1. YInO3 (P63cm): HSEsol (remark: of the electrons alone, at long wavelengths) refractive index 1.95, birefringence 0.0236
2. calcium magnesium orthosilicate olivine: PBEsol lattice constant a 11.074 Å, lattice constant b 6.353 Å, lattice constant c 4.820 Å; vs measured: a = 11.105, b = 6.381, c = 4.821 Å (diffraction, on the paper's own axes)
3. pyrite-type ruthenium(IV) sulfide, on the r2SCAN structure: TASK computed band gap 0.9 eV; vs measured: band gap = 1.3 eV
4. chalcopyrite copper aluminium disulphide: HSEsol computed band gap 3.1 eV; vs measured: band gap = 3.4 eV